Calculated properties

Compound, Space group, System, Theory, Remark, Result, experimental value
Y2O2S, P63/mmc, -, HSE06, -, formation enthalpy -3.37 eV per atom, -
Cu3AgNa2O6, C2/m, -, r2SCAN+U, -, formation enthalpy -0.92 eV per atom, -
VTaTiO6, Pc, -, Boltzmann equation in r2SCAN+U, without scattering by spins, "lattice thermal conductivity anisotropy κ_max/κ_min at 300 K (r2SCAN+U, BTE) 1.53; minimum over directions of the lattice thermal conductivity κ_l at 300 K from Boltzmann transport using r2SCAN with a Hubbard U correction 3.43 W m⁻¹ K⁻¹; κ_l,avg at T = 300 K from r²SCAN+U 4.31 W m⁻¹ K⁻¹", -
Hg8Mo3O13, P2/c, -, r2SCAN+rVV10, -, calculated density 8.63 g/cm3; energy relative to competing phases 26 meV per atom; atomization energy per atom 3.78 eV per atom, -
SnZnTeO6, P42nm, -, DD-r2SCANH with spin-orbit coupling, -, lowest direct band-to-band transition energy minus band gap in DD-r2SCANH 0.00 eV, -
Ti3Po2O10, C2/c, -, r²SCAN, -, bulk elastic modulus 144 GPa, -
MoZr2N2 (1 1 0), I4/mmm, -, GGA-PBEsol, -, surface energy γ 1.72 J/m^2, -
Ga3InMg4Sb4Se4 (0001), P3m1, -, r2SCAN+rVV10, may be polar, surface energy γ 0.59 J/m^2, -
GaSc3O (1 0 0), Pm-3m, -, GGA-PBEsol, -, surface energy γ 1.34 J/m^2, -
Ga2Co2GeO8, C2/m, -, r2SCAN+U, -, cell volume per atom 10.2 A^3/atom, -
ThBa10Te24, P422, -, "r2SCAN+rVV10 with independent particles and HSE06's gap, where absorption reaches 1 per μm", "by direct transitions alone, 1.03 eV above the indirect gap", E(α = 1 μm⁻¹) 1.85 eV, -
FeAlF5, Immm, -, r2SCAN+U, -, maximum local moment m_max 3.42 μB; volume magnetization μ_0M 0.00 T; E(lowest non-FM order) − E(FM) -1 meV per magnetic atom, -
CaO, -, -, r²SCAN, -, shear modulus μ 82 GPa; tensile modulus 200 GPa, "shear modulus 81.2 GPa (cubic), Young's modulus 200 GPa (ceramic)"
TiZrSc3N5, R3m, -, r²SCAN, -, formation enthalpy -2.09 eV per atom, -
NbCuO3, R-3c, -, HSE06, -, computed E_g 1.49 eV, NbCuO3 (C2/m): band gap 2.0 eV (approximate value)
DyLaO3, P3m1, -, HSE06, 4f levels left out, computed minimum vertical gap between the valence and conduction bands 5.96 eV, -
TaTiBaRbO6, P63/mmc, -, r²SCAN, -, computed E_g 2.40 eV, -
AlCrMoO6, P42nm, -, r2SCAN+U, -, cell volume per atom 9.9 A^3/atom, -
Y5AsTe4, I4/mmm, -, r2SCAN+rVV10, -, calculated density 6.09 g/cm3; energy relative to competing phases 35 meV per atom; atomization energy per atom 5.11 eV per atom; N(E_F) 0.40 per eV per atom, -
Cu2HgSiTe4, I-4, "temperature: 600, bands: hse06, carriers: electrons, doping: 19", "AMSET without the carriers' screening of phonons (r2SCAN's bands fitted to HSE06's, with spin-orbit coupling)", -, "polar optical phonon (POP) fraction of intrinsic electron scattering at 600 K 85 %; 1/τ_POP (electrons, pure crystal, 600 K) 45.7 per ps; AMSET-predicted Seebeck coefficient α at 600 K for 10¹⁹ cm⁻³ electron doping -276 μV/K", -
Al2NaKSb8, Pm, -, Boltzmann equation in r2SCAN+rVV10, -, average phonon linewidth-to-frequency ratio at 300 K from the Boltzmann transport equation with r2SCAN 13.71 %, -
BeCd2ZnAs8, P1, (100) surface, r2SCAN+rVV10, -, surface energy γ 0.54 J/m^2, -
Cu3GeS4, Pmn21, -, r2SCAN+rVV10, -, cell volume per atom 17.7 A^3/atom, "Cu3GeS4 (C2/c): volume 28.57 Å³/atom (296 K, diffraction)"
Ra3SiO, Pnma, -, r²SCAN, -, net magnetization 0.00 μB/atom, -